Computed values

crystal & space group & functional & static dielectric constant & lab value \\
\hline
NaBaScSi2O7 & P21/m & r2SCAN & 15.7 & - \\
cubic Ag$_{3}$(SO$_{4}$)F & P$\bar{4}$3m, No. 215 & r2SCAN & 8.7 & - \\
Y2SiO5 & Pnma & r2SCAN & 36.7 & Y2SiO5 (C2/c): static permittivity = 9.8 (least principal value, infrared generalized ellipsometry) \\
Cs2AgSbCl6 double perovskite & Fm-3m & r²SCAN and r²SCAN+rVV10 & 10.5 & - \\
triclinic C$_{4}$H$_{3}$Cl$_{4}$O$_{4}$Rb & P$\bar{1}$, No. 2 & r²SCAN and r²SCAN+rVV10 & 3.7 & - \\
triclinic Li$_{2}$UMo$_{2}$O$_{10}$ & P$\bar{1}$, No. 2 & r2SCAN & 8.1 & - \\
rhombohedral Ag$_{2}$PtF$_{6}$ & R$\bar{3}$, No. 148 & r²SCAN and r²SCAN+rVV10 & 6.1 & - \\
monoclinic lanthanum orthoantimonate (LaSbO$_{4}$) & P2$_{1}$/c, No. 14 & r2SCAN & 15.3 & - \\